DFT results

r2SCAN+U+rVV10 run on Ag₁₅Co₁₅InO₃₈Pt₂Sb (P3, #143) finished: shear modulus = 42 GPa, Young's modulus E = 113 GPa
DFT-r2SCAN run on AlSi4C4N (Pmn21) finished: shear modulus = 184 GPa, Young's modulus E = 433 GPa
DFT-r2SCAN run on PdSn₂ (P4/mbm, #127) finished: shear modulus = 29 GPa, Young's modulus E = 80 GPa
DFT-r2SCAN run on Lu₂O₁₂W₃ (R-3c, #167) finished: shear modulus = 18 GPa, Young's modulus E = 48 GPa
DFT-r2SCAN run on Lu₂Se₄Zn (Fd-3m, #227) finished: shear modulus = 28 GPa, Young's modulus E = 74 GPa
r2SCAN+rVV10 run on BeZr4Ta2Br12 (P-1) finished: shear modulus = 22 GPa, Young's modulus E = 52 GPa
DFT-r2SCAN run on O₈Ta₂Te (P2₁/c, #14) finished: shear modulus = 92 GPa, Young's modulus E = 222 GPa
DFT-r2SCAN run on Al₂S₃ (R-3c, #167) finished: shear modulus = 60 GPa, Young's modulus E = 151 GPa
r2SCAN+U+rVV10 run on CuH₂O₈S₂ (P2₁/c, #14) finished: shear modulus = 19 GPa, Young's modulus E = 47 GPa
DFT-r2SCAN run on Cd₄Mg₅P₂₀PdSi₁₀ (I-4, #82) finished: shear modulus = 32 GPa, Young's modulus E = 83 GPa
DFT-r2SCAN run on N₈Sc₄WY₂ (C2/m, #12) finished: shear modulus = 135 GPa, Young's modulus E = 326 GPa
DFT-r2SCAN run on Bi₇Cs₃O₉Te₃ (P6₃cm, #185) finished: shear modulus = 6 GPa, Young's modulus E = 15 GPa
DFT-r2SCAN run on LaFeSi2 (Cmcm) finished: shear modulus = 68 GPa, Young's modulus E = 165 GPa
r2SCAN+rVV10 run on LiCr4Tc(CO)20(C2HNF2)3(CN)F2 (P1) finished: shear modulus = 6 GPa, Young's modulus E = 17 GPa
DFT-r2SCAN run on Zr5ZnSb2 (I4/mcm) finished: shear modulus = 59 GPa, Young's modulus E = 152 GPa
DFT-r2SCAN run on BaN₂Zr (P4/nmm, #129) finished: shear modulus = 42 GPa, Young's modulus E = 113 GPa
DFT-r2SCAN run on Y2Bi12ScIrO24 (R-3) finished: shear modulus = 31 GPa, Young's modulus E = 82 GPa
DFT-r2SCAN run on Ti2GaSnC (R3m) finished: shear modulus = 82 GPa, Young's modulus E = 201 GPa
DFT-r2SCAN run on KYPd6Se8 (Pm-3) finished: shear modulus = 27 GPa, Young's modulus E = 73 GPa
DFT-r2SCAN run on GaSbTe (Pnma, #62) finished: shear modulus = 13 GPa, Young's modulus E = 33 GPa
DFT-r2SCAN run on La3InB (Pm-3m) finished: shear modulus = 25 GPa, Young's modulus E = 65 GPa
DFT-r2SCAN run on ZnAl6GeP8 (Cm) finished: shear modulus = 50 GPa, Young's modulus E = 127 GPa
DFT-PBEsol run on Li₄Mo₄N₁₆Re₃Ta₃ (Amm2, #38) finished: shear modulus = 178 GPa, Young's modulus E = 435 GPa
DFT-r2SCAN run on Tm2Ru2Sn (C2/c) finished: shear modulus = 42 GPa, Young's modulus E = 112 GPa
DFT-r2SCAN run on Al₂Ge₂Pt₃Ti₂ (P3m1, #156) finished: shear modulus = 41 GPa, Young's modulus E = 113 GPa
DFT-r2SCAN run on B₃Na₂Si (R-3m, #166) finished: shear modulus = 44 GPa, Young's modulus E = 104 GPa
DFT-r2SCAN run on Ni7CoNSe15 (Cm) finished: shear modulus = 47 GPa, Young's modulus E = 117 GPa
r2SCAN+rVV10 run on O₂S (Aea2, #41) finished: shear modulus = 6 GPa, Young's modulus E = 16 GPa
r2SCAN+rVV10 run on Ce₃GdMnRb₇S₁₂ (C2, #5) finished: shear modulus = 20 GPa, Young's modulus E = 51 GPa
DFT-r2SCAN run on MgS₈Ti₄ (F-43m, #216) finished: shear modulus = 27 GPa, Young's modulus E = 71 GPa
DFT-r2SCAN run on C₁₂N₄Si₁₅ (I-43m, #217) finished: shear modulus = 180 GPa, Young's modulus E = 423 GPa
DFT-r2SCAN run on Si₂Ta (Fddd, #70) finished: shear modulus = 127 GPa, Young's modulus E = 307 GPa; vs experiment: Si2Ta (P6222): Young's modulus 337 GPa (293 K); Si2Ta (P6422): shear modulus 151 GPa (295 K, resonant ultrasound spectroscopy)